DFT results

Q: What does HSE06 give for NbPt₂ (space group I4/mmm)?
A: The density of states within about 0.2 eV of the Fermi level is 0.346 states/eV per atom, the mean Fermi velocity is 5.996 10⁵ m/s, the shear modulus (Hill average) is 86.70 GPa, the Young's modulus (Hill average) is 234.4 GPa, the elastic constant C11 is 323.3 GPa and the elastic constant C12 is 272.1 GPa.

Task: estimate the PBEsol result for BaPt₄Ga (space group F4̄3m).
Answer: density of states within about 0.2 eV of the Fermi level 0.289 states/eV per atom

Task: estimate the r2SCAN result for Ta₂Ge (space group I4/mcm).
Answer: density of states within about 0.2 eV of the Fermi level 0.560 states/eV per atom, shear modulus (Hill average) 95.92 GPa, Young's modulus (Hill average) 250.5 GPa, elastic constant C11 318.4 GPa, elastic constant C12 174.6 GPa and elastic constant C13 167.9 GPa

Task: estimate the HISS result for MgY₃C (space group Pm3̄m).
Answer: density of states within about 0.2 eV of the Fermi level 0.758 states/eV per atom

Task: estimate the vdW-DF3-opt2 result for Zr₂Nb₂CO₃ (space group Cmmm) (at the lattice parameters of Zr₂Nb₂CN₃).
Answer: density of states within about 0.2 eV of the Fermi level 0.476 states/eV per atom

Task: estimate the AM05 result for BaPt2In2 (space group I4/mmm).
Answer: density of states within about 0.2 eV of the Fermi level 0.582 states/eV per atom

Task: estimate the LAK result for LaScAsTe (space group R3m).
Answer: density of states within about 0.2 eV of the Fermi level 0.684 states/eV per atom and mean Fermi velocity 2.840 10⁵ m/s

Q: What does SCAN+rVV10 give for TaNbW4Mo2 (space group P-4m2)?
A: The density of states within about 0.2 eV of the Fermi level is 0.404 states/eV per atom.

Task: estimate the MS2 result for YCuSn (space group P6₃mc) (at the lattice parameters of ZrCuSn).
Answer: density of states within about 0.2 eV of the Fermi level 0.197 states/eV per atom

Task: estimate the r2SCAN+D3(BJ)-ATM result for SrCuGe (space group P6₃/mmc) (+0.8% biaxial strain parallel to (112̄0)).
Answer: density of states within about 0.2 eV of the Fermi level 0.707 states/eV per atom, energy relative to the unstrained cell 0.916 meV/atom and mean in-plane stress, positive in tension 0.789 GPa

Q: What does r2SCAN give for Ti₂PdFeZn₂In₂ (space group P4̄m2) (remark: doubtful)?
A: The density of states within about 0.2 eV of the Fermi level is 0.339 states/eV per atom, the spin polarisation near the Fermi level is -26.52 % and the largest spin moment on one atom is 2.538 μB.

Task: estimate the HSEsol result for PtGeSi (space group F4̄3m).
Answer: density of states within about 0.2 eV of the Fermi level 0.311 states/eV per atom and mean Fermi velocity 11.03 10⁵ m/s

Q: What does revTPSS give for TaFeNiAl (space group F-43m) (on the lattice of TaFeIrAl)?
A: The density of states within about 0.2 eV of the Fermi level is 0.469 states/eV per atom, the mean Fermi velocity is 2.513 10⁵ m/s, the spin polarisation near the Fermi level is 26.09 % and the largest spin moment on one atom is 1.342 μB.

Task: estimate the r2SCAN+rVV10 result for Hf₂S₃Te (space group P3m1).
Answer: density of states within about 0.2 eV of the Fermi level 0.200 states/eV per atom

Task: estimate the HSE06 result for NbNiPt (space group C2/c) (+4.5% biaxial strain parallel to (001)).
Answer: density of states within about 0.2 eV of the Fermi level 0.527 states/eV per atom, energy relative to the unstrained cell 71.72 meV/atom and mean in-plane stress, positive in tension 16.10 GPa

Q: What does AM05 give for L10 CoPt (space group P4/mmm)?
A: The density of states within about 0.2 eV of the Fermi level is 1.127 states/eV per atom, the mean Fermi velocity is 3.916 10⁵ m/s, the spin polarisation near the Fermi level is -62.35 % and the largest spin moment on one atom is 1.796 μB.
As measured, CoPt (P4/mmm) has an ordered moment of 1.7 μB (for Co, on a powder).

Q: What does r2SCAN+rVV10 give for MnCu₈ (space group I4/mmm) (remark: not the ground state)?
A: The density of states within about 0.2 eV of the Fermi level is 0.344 states/eV per atom, the spin polarisation near the Fermi level is -19.10 % and the largest spin moment on one atom is 4.009 μB.

Task: estimate the r2SCAN result for FeAu3 (space group Pmmn) (on the lattice of TaAu3).
Answer: density of states within about 0.2 eV of the Fermi level 0.408 states/eV per atom, spin polarisation near the Fermi level -36.89 % and largest spin moment on one atom 3.465 μB
Experimentally, unstrained FeAu3 (alloy, Fm-3m) has an ordered moment of 3 μB (for Fe, SQUID magnetometry).

Q: What does WC give for Mo₂Ga (space group I4/mmm)?
A: The density of states within about 0.2 eV of the Fermi level is 0.859 states/eV per atom and the mean Fermi velocity is 3.274 10⁵ m/s.

Task: estimate the vdW-DF-C09 result for NbIrLi (space group P6̄2m) (at the lattice parameters of NbIrZn) (remark: doubtful).
Answer: density of states within about 0.2 eV of the Fermi level 0.823 states/eV per atom

Task: estimate the SCAN result for Mo₂RhNi (space group I4/mmm) (remark: doubtful: the average over energy may be far from the value at the Fermi level itself, and can even change the other way).
Answer: density of states within about 0.2 eV of the Fermi level 0.881 states/eV per atom and mean Fermi velocity 3.718 10⁵ m/s

Q: What does r2SCAN give for V₂NiSi (space group P4/mmm)?
A: The density of states within about 0.2 eV of the Fermi level is 0.775 states/eV per atom and the mean Fermi velocity is 3.226 10⁵ m/s.

Task: estimate the PBEsol result for ScZrLiZn (space group P4mm).
Answer: density of states within about 0.2 eV of the Fermi level 1.096 states/eV per atom, mean Fermi velocity 1.565 10⁵ m/s, shear modulus (Hill average) 19.74 GPa, Young's modulus (Hill average) 52.98 GPa, elastic constant C11 75.97 GPa and elastic constant C12 64.64 GPa

Task: estimate the PBEsol+SOC result for SnPbGe₃Si₃ (space group Pm).
Answer: density of states within about 0.2 eV of the Fermi level 0.072 states/eV per atom